Calculated properties

ordered Mg0.25Cd0.75O (P-43m, no. 215), +0.75% uniaxial strain along [110]; HLE16; calculated energy gap: 2.2 eV
ordered Ba0.5Sr0.5Cu2 (P6/mmm, no. 191); rMS-RPBEl; calculated energy gap: 0.0 eV
Mg2GeO4 (magnesium orthogermanate) (Imma, no. 74); hybrid DFT (HSE06); average volume per atom: 10 Å³ per atom [experiment: Mg2GeO4 (Fd-3m): volume 10.01 Å³/atom (diffraction)]
Sr2AgAuNi2Si4 (C222, no. 21); DFT (r2SCAN) (remark: without LO-TO splitting); top zone-centre optical mode: 337 cm^-1